Simulation summary

1. ordered In0.5Al0.5P (P3m1), under biaxial strain of -0.5% in the (0001) plane: PBE+D3 E_strained − E_unstrained 0.589 meV per atom, mean in-plane normal stress in the tension-positive convention -0.806 GPa
2. rhodochrosite (MnCO3) (R-3c): SCAN maximum atom-resolved spin moment 4.559 Bohr magnetons [measured: ordered moment = 5 μB (calcite, for Mn)]
3. ScPb2NbO6 (Amm2): DFT-PBE cell volume per atom 14.4 Å³ per atom
4. In3GaNAs3 (Pm): PET-OMAD-S (machine-learned potential) cell volume per atom 23.2 Å³ per atom
5. In2NSb (P-4m2): PET-OMAD-S (machine-learned potential) ΔEf 0.23 eV/atom
6. InScAl4N6 (P3m1): DFT-HSE06 theoretical minimum vertical band gap 2.799 eV
7. Pb3SiS8 (R-3m): DFT (LDA) near-Fermi-level density of states (DOS, window half-width ≈ 0.4 eV) 0.336 states/eV per atom
8. WReS3Se, ultrathin sheet: DFT-r2SCAN (remark: doubtful) work function Φ 4.55 eV
9. Fe2GaAs (P21), under biaxial strain of +2% in the (001) plane: DFT-PBE near-Fermi-level density of states (DOS, window half-width ≈ 0.2 eV) 1.045 states/eV per atom
10. bcc Cr: SevenNet-l3i5 (machine-learned potential) polycrystalline P-wave velocity 7.084 km/s, speed of sound (shear waves, polycrystal) 3.434 km/s, ΘD (elastic) 507.4 K [measured: longitudinal speed of sound = 6850 m/s (A2 (bcc), 323 K), transverse speed of sound = 4.076 km/s (cubic, 0 K), Debye temperature = 606 K (compiled low-temperature limit)]
11. NbW3Se5Te3 (Cm): rev-vdW-DF2 ΔEf -0.43 eV/atom
12. ordered In0.5Ga0.5Se (P-3m1): DFT-r2SCAN theoretical minimum vertical band gap 0.797 eV
13. WTiTe4, ultrathin sheet: DFT (LDA) work function Φ 5.24 eV
14. Al3As2Sb (P3m1): PBE0 theoretical minimum vertical band gap 2.151 eV
15. NaAlGe (P4/nmm): DFT-PBE (remark: doubtful: it includes the strain energy of another functional's geometry) ΔEf -0.20 eV/atom
16. ordered W0.6Mo0.4Si2 (C2/m): DFT-r2SCAN unit cell dimension a 19.77 Å, unit-cell parameter b 4.540 Å, c-axis length 4.517 Å, mass density 8.454 g cm⁻³, average nearest-neighbor distance 2.585 Å, conventional unit cell angle β 96.90 °
17. In2ScLaO6 (P-6m2): DFT-r2SCAN mh* (harmonic average over directions) 0.884 mₑ, Voigt–Reuss–Hill shear modulus 21.25 GPa, polycrystalline Young's modulus (Hill) 60.58 GPa, c11 190.8 GPa, c12 179.2 GPa
18. Ge2SbAlTe5 (P3m1): DFT (LDA) cell volume per atom 27.2 Å³ per atom
19. wurtzite ZnS (P63mc): revPBE+D3(BJ) theoretical minimum vertical band gap 2.347 eV [measured: band gap = 3.91 eV (2H, 2 K, gap at Gamma)]
20. Sb2OS2, sheet: DFT-PBEsol ionization energy 5.32 eV
21. HfC (P63/mmc): rev-vdW-DF2 (remark: doubtful) average Fermi velocity 4.600 10⁵ m/s
22. RuCo (Cmmm): DFT-PBE near-Fermi-level density of states (DOS, window half-width ≈ 0.2 eV) 1.569 states/eV per atom, average Fermi velocity 3.403 10⁵ m/s, degree of spin polarisation around EF -17.33 %, maximum atom-resolved spin moment 1.753 Bohr magnetons
23. Sn2CSe6 (C222), external pressure of 3 GPa: DFT-PBE unit cell dimension a 6.071 Å, unit-cell parameter b 12.90 Å, c-axis length 7.211 Å, mass density 4.253 g cm⁻³, average nearest-neighbor distance 2.239 Å, minimum distance from C to its nearest neighbors 1.981 Å
24. AlBN2 (Cm): rev-vdW-DF2 ΔEf -1.08 eV/atom
25. Sn2ZrS5Se (P3m1): rev-vdW-DF2 me* 0.57 mₑ
26. SiO2 (P6522), +1.5% uniaxial strain along [0001]: DFT-r2SCAN E_strained − E_unstrained 1.203 meV per atom, uniaxial normal stress (compression negative) 1.458 GPa
27. CrN (I4/mmm), -3% biaxial strain in the (001) plane: DFT-PBEsol unit cell dimension a 2.798 Å, c-axis length 4.101 Å, mass density 6.830 g cm⁻³, average nearest-neighbor distance 1.978 Å, minimum distance from Cr to its nearest neighbors 1.978 Å, longest Cr bond length in the first coordination shell 2.051 Å [measured: unstrained CrN (fcc, Fm-3m): density = 6.12 g/cm³]
28. Sn3SiS8 (Pmmm): DFT-PBE theoretical electronic band gap 0.00 eV
29. ScTiTaO6 (P42nm), constrained to the AlTiTaO6 lattice: DFT-PBE lowest zone-center optical phonon frequency (negative if imaginary) -47.01 cm^-1, average ε∞ 6.040, directionally averaged long-wavelength refractive index 2.458, birefringence Δn (ne − no) 0.112
30. ordered Hf0.5Ti0.5O2 (P-4m2): LDA+U theoretical electronic band gap 2.80 eV [measured: Hf0.5Ti0.5O2 (orthorhombic, Pbcn): optical gap = 3.42 eV (film, annealed, indirect allowed transition, XPS Hf:Ti 0.38:0.62, optical absorption)]
31. ordered Sc0.4In0.4Ga0.2N (Cm): MS2 (remark: doubtful: it includes the strain energy of another functional's geometry) ΔEf -0.73 eV/atom
32. Ca2TiNbO6 (Pmm2): DFT-PBEsol ΔEf -3.04 eV/atom